crystal, symmetry, system, theory, theoretical lowest direct band-gap energy E_dir [eV], expt.
zinc-blende BeS, F-43m, -, PBEsol, 5.548, -
B₂AsSb, R3m, [0001] axis strained uniaxially by -3%, LDA, 1.537, -
zinc-blende CdS, F-43m, at 6 GPa, GW (G0W0@PBE), 2.141, "CdS (sphalerite, F-43m) at ambient pressure: band gap 2.42 eV (298 K)"
3C-SiC, F4̄3m, [110] axis strained uniaxially by -1.2%, MS2, 4.755, "unstrained SiC (cubic, F-43m): smallest direct gap 6.0 eV (300 K)"
Cs₂NiF₆, Fm3̄m, -, HSEsol, 4.478, -
GaN, -, external pressure of 9 GPa, r2SCAN, 2.599, "GaN (wurtzite, P63mc) at ambient pressure: band gap 3.4 eV (optical)"
rock-salt CaS, Fm3̄m, -, LDA, 2.842, "smallest direct gap 5.34 eV (NaCl structure, 2 K, at X)"
AlBNAs, R3m, (0001) in-plane biaxial strain of -3%, mBJ, 1.244, -
GaAs, -, external pressure of 2 GPa, PBE0@PBE, 2.178, "GaAs (cubic, F-43m) at ambient pressure: band gap 1.42 eV (direct)"
ZrSiC₂, P3m1, [112̄0] axis strained uniaxially by -1.2%, rSCAN, 1.008, -
pyrite FeS2, Pa-3, -, HSE06, 1.860, -
O3-NaRhO₂, -, (112̄0) in-plane biaxial strain of +3%, HSE06@PBE, 3.072, "unstrained NaRhO2 (R-3m): band gap 1.8 eV (298 K, UV-vis diffuse reflectance)"
AlAs, -, [001] axis strained uniaxially by +1%, GW (G0W0@PBE), 2.907, unstrained AlAs (F-43m): smallest direct gap 2.9 eV (300 K)
brucite (MgH₂O₂), -, [112̄0] axis strained uniaxially by -1%, HSE06, 6.419, -
BaS₃, P4̄2₁m, (110) in-plane biaxial strain of -3%, HSE06@PBE, 2.235, "BaS3 (P-421m): optical gap 2.6 eV (give or take 0.1, at room temperature, from a Tauc plot of transmittance, on a polycrystalline film)"
YScGaN₃, P3m1, -, LDA, 1.658, -
Ca₂PI, R3̄m, -, HSE06@PBE, 2.772, -
marcasite-type FeSe₂, -, [001] axis strained uniaxially by -1%, HSEsol, 1.993, -
MgHgS2, P-4m2, "+2% biaxial strain in the (001) plane, other dimensions held", PBE+D3, 1.248, -
alpha-GeTe, R3m, +1.6% biaxial strain in the (0001) plane, HSE06@PBE, 1.031, -
SrGaGeH, P3m1, -, LDA, 0.359, -
cubic perovskite KTaO₃, -, -, PBE0@PBE, 5.200, "smallest direct gap 4.35 eV (single crystal, spectroscopic ellipsometry)"
rock-salt CaTe, Fm3̄m, -, GW (G0W0@PBE), 3.969, -
ScInGaN₃, P3m1, -, PBEsol0, 3.685, -